PBEsol gives cubic gallium nitride a V/N of 11.4 Å³/atom. In the lab, GaN (P63mc) shows a volume of 11.52 Å³/atom (diffraction). PBEsol gives the point defect V_Si[0] (site 1 of 2) in orthorhombic ordered Ge₀.₂₅Si₀.₇₅O₂ (Immm, #71) (48-atom host supercell) a mean outward NN displacement Δr around the defect of 0.126 Å and a largest host-atom relaxation distance of 0.210 Å. PBE gives the (110) facet of L10 iron palladium (film thickness 5.7 Å) a magnetization M of 1.73 Bohr magnetons per atom. PBE+D3(BJ) predicts that rhombohedral tungsten disulfide has a V/N of 17.4 Å³/atom. As measured, it has a volume of 17.74 Å³/atom (diffraction). PBEsol gives monoclinic NiPd (C2/m, #12) an electronic density of states near the Fermi level (within about 0.2 eV) of 1.537 states/eV per atom, an avg. Fermi velocity v_F of 2.362 10⁵ m/s, a spin polarisation near the Fermi level of -75.77 % and a highest spin magnetic moment among all atomic sites of 0.780 Bohr magnetons. HSE06@PBE gives a 2D sheet of trigonal ordered GaSe₀.₅S₀.₅ (P3m1, #156) (2 monolayers) a calculated minimum vertical band gap of 2.554 eV. PBEsol gives the (010) facet of monoclinic cobalt diarsenide (film thickness 11.6 Å) a VBM depth below vacuum of 4.98 eV. PBEsol gives the (11-20) surface of 9R Li (R-3m) (7.7 Å film) a ⟨d_NN⟩ of 2.974 Å, a film thickness (nucleus to nucleus) of 6.408 Å and a separation of the closest pair of atoms of 2.955 Å. PBE gives the (001) facet of monoclinic PdPtSe₄ (P2₁/c, #14) (film thickness 5.9 Å) an EA of 4.20 eV. PBEsol gives Sn2Pt2S7Se (Cm) a calculated minimum vertical band gap of 1.342 eV. SevenNet-l3i5+D3(BJ) (machine-learned potential) gives the point defect Bi_Te (next to 3 Mo) in trigonal MoS₂Te₂W (P3m1, #156) (sublattice concentration 1/8) a substitutional energy of 0.92 eV. PBE+D3(BJ) gives a 2D sheet of monoclinic SSeSn (Cm, #8) (2 monolayers) a hole effective mass m_h* harmonically averaged over directions of 0.353 mₑ. PBEsol predicts that cubic perovskite AlBiO₃ has an electron band mass of 0.19 mₑ. PBEsol predicts that the (11-20) facet of rhombohedral AsHg₂I (R3m, #160) (film thickness 9.0 Å) has a ⟨d_NN⟩ of 2.588 Å, a film thickness (nucleus to nucleus) of 7.240 Å and a separation of the closest pair of atoms of 2.487 Å. PBEsol predicts that the (010) facet of orthorhombic BaO₂S₂SrZn₂ (Amm2, #38) (film thickness 7.7 Å) has a ⟨d_NN⟩ of 2.184 Å, a film thickness (nucleus to nucleus) of 5.955 Å and a separation of the closest pair of atoms of 1.842 Å. WC predicts that hexagonal CoCu (P-6m2, #187) has an electronic density of states near the Fermi level (within about 0.4 eV) of 1.013 states/eV per atom, a spin polarisation near the Fermi level of -60.86 % and a highest spin magnetic moment among all atomic sites of 1.508 Bohr magnetons.